{"formula": "BaPdS3", "sg": "P63/mmc", "xc": "optB86b-vdW", "formation enthalpy [eV atom⁻¹]": -1.03}
{"formula": "NaNbN₂ (sodium niobium nitride)", "sg": "#166", "xc": "r2SCAN+rVV10", "formation enthalpy [eV atom⁻¹]": -1.03}
{"formula": "KAgI₂ (potassium silver iodide)", "sg": "#33", "xc": "r2SCAN+rVV10", "formation enthalpy [eV atom⁻¹]": -0.94}
{"formula": "UAlSi", "sg": "P6/mmm", "xc": "r2SCAN meta-GGA", "formation enthalpy [eV atom⁻¹]": -0.28}
{"formula": "InI", "sg": "Cmcm", "xc": "optB86b-vdW", "formation enthalpy [eV atom⁻¹]": -0.49, "observed": "formation enthalpy = -27.8 kcal/mol, or -0.603 eV/atom (298 K)"}
{"formula": "BaO (barium oxide)", "sg": "#109", "xc": "r2SCANh", "formation enthalpy [eV atom⁻¹]": -2.61, "observed": "BaO (Fm-3m): formation enthalpy = -553.5 kJ/mol"}
{"formula": "LiBeF₃ (lithium beryllium fluoride)", "sg": "#5", "xc": "r2SCAN meta-GGA", "formation enthalpy [eV atom⁻¹]": -3.34, "observed": "LiBeF3 (phase not stated): formation enthalpy = -394.5 kcal/mol (298 K)"}
{"formula": "Ca2MnAs2", "sg": "Ibam", "xc": "r2SCAN meta-GGA", "formation enthalpy [eV atom⁻¹]": -1.17}
{"formula": "UVS₃ (uranium vanadium sulfide)", "sg": "#62", "xc": "r2SCAN meta-GGA", "formation enthalpy [eV atom⁻¹]": -1.66}
{"formula": "Li₂Ag₄O₃ (lithium silver oxide)", "sg": "#12", "xc": "r2SCAN meta-GGA", "formation enthalpy [eV atom⁻¹]": -0.79}
{"formula": "NbI₄ (niobium iodide)", "sg": "#36", "xc": "r2SCAN+rVV10", "formation enthalpy [eV atom⁻¹]": -0.57, "observed": "formation enthalpy = -260 kJ/mol, or -0.539 eV/atom"}
{"formula": "BeGa₂S₄ (beryllium gallium sulfide)", "sg": "#82", "xc": "r2SCAN meta-GGA", "formation enthalpy [eV atom⁻¹]": -0.94}
{"formula": "TaCoGe", "sg": "Pnma", "xc": "DFT (PBE)", "formation enthalpy [eV atom⁻¹]": -0.42}
{"formula": "Mg-Ir compound MgIr₃", "sg": "#221", "xc": "r2SCAN meta-GGA", "formation enthalpy [eV atom⁻¹]": -0.14}
{"formula": "TiAuB (titanium gold boride)", "sg": "#164", "xc": "DFT (PBE)", "formation enthalpy [eV atom⁻¹]": -0.67}
{"formula": "Y₂ScGe₂ (yttrium scandium germanide)", "sg": "#71", "xc": "r2SCAN meta-GGA", "formation enthalpy [eV atom⁻¹]": -0.88}
{"formula": "As₂NH₃I₄", "sg": "#1", "xc": "r2SCAN+D4", "formation enthalpy [eV atom⁻¹]": -0.24}
{"formula": "Al₂O₂BrCl", "sg": "#38", "xc": "r2SCAN+rVV10", "formation enthalpy [eV atom⁻¹]": -2.52}
{"formula": "TlTaO₃ (thallium tantalum oxide)", "sg": "#46", "xc": "r2SCAN meta-GGA", "formation enthalpy [eV atom⁻¹]": -2.48}
{"formula": "EuI₂ (europium iodide)", "sg": "#62", "xc": "r2SCAN meta-GGA", "formation enthalpy [eV atom⁻¹]": -1.87, "observed": "EuI2 (P21/c): formation enthalpy = -574.6 kJ/mol, or -1.985 eV/atom (298 K, Knudsen effusion)"}
{"formula": "Pb2ZnWO6", "sg": "Pmn21", "xc": "r2SCAN+rVV10", "formation enthalpy [eV atom⁻¹]": -1.84}
{"formula": "Sr2IrO4", "sg": "I4/mmm", "xc": "r2SCAN meta-GGA", "formation enthalpy [eV atom⁻¹]": -2.17}
{"formula": "Rb3FeF5", "sg": "P4/mmm", "xc": "r2SCAN+U", "formation enthalpy [eV atom⁻¹]": -2.84}
{"formula": "CdThBr₆ (cadmium thorium bromide)", "sg": "#163", "xc": "r2SCAN+D4", "formation enthalpy [eV atom⁻¹]": -1.60}
{"formula": "LiInO₂ (lithium indium oxide)", "sg": "#166", "xc": "r2SCAN meta-GGA", "formation enthalpy [eV atom⁻¹]": -1.93}
{"formula": "Tl₃MoCl₅ (thallium molybdenum chloride)", "sg": "#11", "xc": "r2SCAN+U+rVV10", "formation enthalpy [eV atom⁻¹]": -1.10}
{"formula": "Fe₂S₃ (iron sulfide)", "sg": "#12", "xc": "r2SCAN meta-GGA", "formation enthalpy [eV atom⁻¹]": -0.46}
{"formula": "CuIrNb₂O₈ (copper iridium niobium oxide)", "sg": "#44", "xc": "r2SCAN meta-GGA", "formation enthalpy [eV atom⁻¹]": -1.96}
{"formula": "UTa₄N₄ (uranium tantalum nitride)", "sg": "#87", "xc": "r2SCAN meta-GGA", "formation enthalpy [eV atom⁻¹]": -1.25}
{"formula": "Cu₂BeSiS₄", "sg": "#31", "xc": "DFT (PBE)", "formation enthalpy [eV atom⁻¹]": -0.60}
{"formula": "KNa₂LiBe₂F₈", "sg": "#164", "xc": "r2SCAN meta-GGA", "formation enthalpy [eV atom⁻¹]": -3.29}
{"formula": "Pb2SbF7", "sg": "Cmcm", "xc": "DFT (PBE)", "formation enthalpy [eV atom⁻¹]": -2.33}